| Crystal | Space group | System | Functional | Remark | Cell volume per atom [Å³/atom] | measured |
|---|---|---|---|---|---|---|
| V4W | R-3m | at 4.5 GPa | PET-OMat-S (machine-learned potential) | - | 14 | - |
| ordered Ga0.25Al0.75N | R3m | - | PET-OMat-S (machine-learned potential) | - | 11 | - |
| W6PtRh | P4/mmm | +2% uniaxial strain along [001] | r2SCAN | - | 16 | - |
| NbW4 | I4/m | - | HISS | - | 16 | - |
| SnTe (tin(II) telluride) | P21/m | - | r2SCAN+rVV10 | doubtful | 32 | SnTe (Fm-3m): volume 31.55 Å³/atom (diffraction) |
| ordered Ga0.2Al0.8N | I-4 | +3% axial strain in the [110] direction | PBEsol+D3(BJ) | - | 11 | - |
| In5AlP4As2 | P3m1 | biaxially strained by +3% in the (11-20) plane | r2SCAN | - | 27 | - |
| Co2O | Pnnm | - | MS0 | doubtful: the cell isn't fully relaxed | 11 | - |
| HfSn3S7Se | R3m | biaxially strained by -2.4% in the (0001) plane | r2SCAN | - | 23 | - |
| In3Au2Sb3P2 | C2/m | - | PET-MAD-S 1.6 (machine-learned potential) | - | 23 | - |
| Sr4PdAu3 | Pmm2 | +1.5% axial strain in the [001] direction | r2SCAN | - | 29 | - |
| BaGe3Te4 | Pm | - | r2SCAN-L | - | 33 | - |
| γ-MnO2 | C2/m | - | r2SCAN | not the ground state | 10 | volume 9.73 Å³/atom (diffraction) |
| ordered Mg0.25Cd0.5Hg0.25S | P3m1 | - | PBEsol+D3 | - | 24 | - |
| Sr2TiBiO6 | R-3 | - | MACE-MPA-0 (machine-learned potential) | - | 14 | - |
| LiYbAu2P2 | P-3m1 | - | HSE06 | - | 19 | - |